Computed values

Zr-Hg compound Zr₅Hg (space group #123), in the Zr₅Zn lattice by HISS → calculated Eg 0.0 eV
CdS₃TeZn₃ (space group #8), under uniaxial strain of -1.5% in the [100] direction by mTASK → calculated Eg 1.9 eV
gallium scandium nitride Ga₅Sc₃N₈ (space group #156), in the Ga₅Al₃N₈ lattice by DD-RSH-CAM → calculated Eg 4.7 eV
manganese iridium germanide Mn₂IrGe (space group #123) by DFT-HSE06 → calculated Eg 0.0 eV
Ge₂S₃ (space group #148), under uniaxial strain of +1% in the [0001] direction by DFT-HSE06 → calculated Eg 0.9 eV
lanthanum tin antimonide LaSn₂Sb (space group #123) by vdW-DF-C09 → calculated Eg 0.0 eV
Mo-Au-Zn compound MoAu₃Zn₂ (space group #123) by DFT-PBEsol → calculated Eg 0.0 eV
Ga₂GeO₄ (space group #40), +1% (010) biaxial strain by DFT-PBEsol → calculated Eg 3.2 eV
La4Cu2AuGe (space group Pmm2) by optB88-vdW → calculated Eg 0.0 eV
As₂CdMgP₂Sn₂ (space group #1), under uniaxial strain of +3% in the [100] direction by DFT-r2SCAN → calculated Eg 0.8 eV
Nb-Al compound NbAl₂ (space group #59) by DFT-HSE06 → calculated Eg 0.0 eV
magnesium aluminum gallium oxide Mg₂Al₃GaO₈ (space group #166) by DFT-HSE06 → calculated Eg 6.4 eV
Hg₂SeTe (space group #160), in the Cd₂SeTe lattice by HISS → calculated Eg 0.0 eV
H₄LiNa₃Te₄ (space group #1) by DD-PBE0 → calculated Eg 4.4 eV
lead monoxide (space group #225), in the BaO lattice by DFT-HSE06 → calculated Eg 0.6 eV [measured: unstrained PbO (tetragonal alpha-PbO, P4/nmm): band gap 1.9 eV (optical measurement)]
Sc-Hf-Zn-Ga compound ScHfZnGa (space group #99) by WC → calculated Eg 0.0 eV
mercury hafnium fluoride HgHfF₆ (space group #148) by DFT-HSE06 → calculated Eg 5.8 eV
Ta-Nb-Au compound TaNb₃Au₂ (space group #38), in the TaMo₃Au₂ lattice by vdW-DF-cx → calculated Eg 0.0 eV
Ni-Pd-Cu compound Ni₅PdCu₂ (space group #139) by MGGAC → calculated Eg 0.0 eV
Cs₂MgNa₂O₄Zn (space group #5) by DD-RSH-CAM → calculated Eg 6.0 eV
Rh-Pt-Cu-Al compound RhPtCuAl (space group #47) by OFR2 → calculated Eg 0.0 eV
delafossite CuO₂Y (space group #166), +2.4% (0001) biaxial strain by B3LYP → calculated Eg 4.4 eV [measured: unstrained CuO2Y (phase not stated): optical gap 3.5 eV]
AlTe (space group C2/m) by HISS+SOC → calculated Eg 2.3 eV
O₁₂SbY₆ (space group #148) by DFT-HSE06 → calculated Eg 0.0 eV